DFT results

## zinc-blende InAs (space group F-43m, cubic)
rev-vdW-DF2 results
elastic stiffness c33: 72.3 GPa
elastic stiffness c44: 33.5 GPa
elastic stiffness c66: 33.5 GPa
experimental value: C44 = 39.6 GPa (cubic ZnS structure)

## 1T-TiSe2
revTPSS results
elastic stiffness c33: 23.1 GPa
elastic stiffness c44: 12.4 GPa
elastic stiffness c66: 43.9 GPa
experimental value: C33 = 39 GPa, C44 = 14.3 GPa (trigonal, single crystal, inelastic neutron scattering), C66 = 39 GPa (trigonal, single crystal, inelastic neutron scattering)

## rock-salt TiN (space group Fm-3m)
BLYP results
elastic stiffness c33: 517 GPa
elastic stiffness c44: 160 GPa
elastic stiffness c66: 160 GPa
experimental value: C44 = 163 GPa (cubic)

## corundum (Al2O3)
vdW-DF-cx results
elastic stiffness c33: 465 GPa
elastic stiffness c44: 143 GPa
elastic stiffness c66: 157 GPa
experimental value: C33 = 490.2 GPa (corundum, single crystal, 298 K), C44 = 146.8 GPa (corundum, 298 K), C66 = 168 GPa (sapphire, single crystal)

## gamma-Ni31Si12
vdW-DF3-opt2 results
elastic stiffness c33: 306 GPa
elastic stiffness c44: 59.2 GPa
elastic stiffness c66: 69.7 GPa

## Ca4GdO(BO3)3 (space group Cm, monoclinic)
rVV10 results
elastic stiffness c33: 160 GPa
elastic stiffness c44: 27.8 GPa
elastic stiffness c66: 50.9 GPa

## Zr2InC MAX phase
rVV10 results
elastic stiffness c33: 214 GPa
elastic stiffness c44: 71.5 GPa
elastic stiffness c66: 90.8 GPa

## BiCuOSe (space group P4/nmm, tetragonal)
HSEsol results
elastic stiffness c33: 116 GPa
elastic stiffness c44: 39.3 GPa
elastic stiffness c66: 53.1 GPa

## Cu6Sn5 (space group C2/c, monoclinic)
r²SCAN0 results
elastic stiffness c33: 162 GPa
elastic stiffness c44: 55.3 GPa
elastic stiffness c66: 57.8 GPa

## perovskite KMgF3 (space group Pm-3m)
DFT-PBE results
elastic stiffness c33: 121 GPa
elastic stiffness c44: 43.7 GPa
elastic stiffness c66: 43.7 GPa
experimental value: C44 = 49.83 GPa

## spinel ZnFe2O4
PBE0 results
elastic stiffness c33: 261 GPa
elastic stiffness c44: 101 GPa
elastic stiffness c66: 101 GPa
experimental value: C44 = 75.9 GPa (single crystal, 0 K, ultrasound velocity)

## half-Heusler ErPdBi
vdW-DF-cx results
elastic stiffness c33: 145 GPa
elastic stiffness c44: 43.7 GPa
elastic stiffness c66: 43.7 GPa